r2SCAN meta-GGA run on hexagonal Ti3N(20-21) slab (No. 182) finished: E_surf = 2.51 J/m²
HSE06 hybrid DFT run on orthorhombic TiSi2O6 (No. 72) finished: average volume per atom = 14.7 Å³ per atom
r2SCAN meta-GGA run on ScAl(BO3)2 (P2/c) finished: E_form = -3.08 eV/atom
r2SCAN meta-GGA run on orthorhombic MgSi2O5 (No. 55) finished: calculated electronic band gap = 5.66 eV
r2SCAN+rVV10 run on orthorhombic HfCs12SiTe2F16 (No. 65) finished: shear modulus = 10 GPa, Young's modulus (Y) = 25 GPa
r2SCAN meta-GGA run on Na4Bi3TaO12 (R-3) finished: B_0 = 71 GPa
r2SCAN meta-GGA run on tetragonal GaFe6Sb3 (No. 123) (remark: the magnetic order is undecided) finished: magnetic moment per atom = 0.00 μB/atom
r2SCAN+rVV10 run on monoclinic NiPS3(001) slab (No. 12) finished: electron affinity at the semilocal level = 4.65 eV, ionization potential (semilocal DFT) = 6.20 eV; vs experiment: NiPS3 (C2/m): ionisation energy = 6.2 eV (UV photoelectron spectroscopy)
G₀W₀@r2SCAN, with spin-orbit coupling where it matters, averaged at 300 K, over all directions run on Pr2SeS2 (Pnma), start: r²SCAN, carriers: electrons (remark: without spin-orbit coupling) finished: ⟨m_e*⟩ (G₀W₀) = 0.39 m₀
r2SCAN meta-GGA run on cubic Be5Ru(111) slab (No. 216) (remark: on the second side of (111), next to Be and Ru) finished: E_FS(CH4 dissociation, adjacent fragments, r²SCAN) = -0.09 eV
r2SCAN meta-GGA run on rhombohedral Al7Ag2Y3(01-12) slab (No. 166) finished: E_surf = 1.30 J/m²
r2SCAN+D4 run on trigonal Ac2FrSbTe2 (No. 164) finished: average volume per atom = 44.0 Å³ per atom
r2SCAN meta-GGA run on cubic Nb2Hf7N9 (No. 225) finished: D_calc = 12.62 g cm⁻³, energy relative to the most stable decomposition products = 61 meV per atom, cohesive energy (E_coh) = 7.36 eV/atom, N(E_F) = 0.32 per eV per atom
r2SCAN meta-GGA run on orthorhombic Al3Pt(021) slab (No. 63) finished: E_vac − E_F = 4.38 eV
r2SCAN meta-GGA run on Heusler AlHfCo2(110) slab finished: E_vac − E_F = 4.32 eV
r2SCAN+rVV10 run on cubic PtSr2 (No. 225) finished: B_0 = 39 GPa
r2SCAN meta-GGA run on trigonal Zr2Tb4N5(01-12) slab (No. 156) finished: E_surf = 1.53 J/m²
r2SCAN meta-GGA run on orthorhombic Au2PtZr (No. 59) finished: D_calc = 16.06 g cm⁻³, energy relative to the most stable decomposition products = 15 meV per atom, cohesive energy (E_coh) = 5.29 eV/atom, N(E_F) = 0.45 per eV per atom
r2SCAN+rVV10 run on orthorhombic InCdSbTe (No. 31) finished: calculated electronic band gap = 0.57 eV
r2SCAN meta-GGA run on Cs3SbO4 (Pmmn) finished: average volume per atom = 25.5 Å³ per atom
r2SCAN meta-GGA run on monoclinic Al2BiYO6 (No. 11) finished: shear modulus = 114 GPa, Young's modulus (Y) = 288 GPa
r2SCAN meta-GGA run on rhombohedral AlVFe2 (No. 160) finished: E_form = -0.25 eV/atom
r2SCAN+rVV10 run on monoclinic BiNaKS2 (No. 7) finished: calculated electronic band gap = 1.79 eV
r2SCAN meta-GGA run on rhombohedral Zr12MgC8O8 (No. 166) finished: B_0 = 124 GPa
r2SCAN meta-GGA run on monoclinic Zr2Hf5N2(10-1) slab (No. 12) finished: E_surf = 1.86 J/m²
r2SCAN+rVV10 run on tetragonal In4Rb5I9 (No. 123) finished: D_calc = 4.79 g cm⁻³, energy relative to the most stable decomposition products = 34 meV per atom, cohesive energy (E_coh) = 2.69 eV/atom
r2SCAN+rVV10 run on chalcopyrite AlAgTe2, H_i center (remark: in a cell of 8 atoms) finished: binding energy of a single interstitial H atom = -1.34 eV, lattice volume expansion due to a single hydrogen interstitial = -4.7 Å3
r2SCAN meta-GGA run on rhombohedral Ge3Te2O12(10-14) slab (No. 148) finished: E_surf = 0.96 J/m²
r2SCAN meta-GGA run on KMnTe2 (I-4m2) finished: shear modulus = 9 GPa, Young's modulus (Y) = 23 GPa
HSE06 hybrid DFT run on CaLuCuS3 (Pnma) finished: calculated electronic band gap = 2.27 eV
r2SCAN meta-GGA run on tetragonal ReW3Si8 (No. 123) finished: magnetic moment per atom = 0.00 μB/atom
r2SCAN meta-GGA run on rhombohedral Fe16ZrHf3Sc4(12-32) slab (No. 160) finished: E_surf = 2.40 J/m²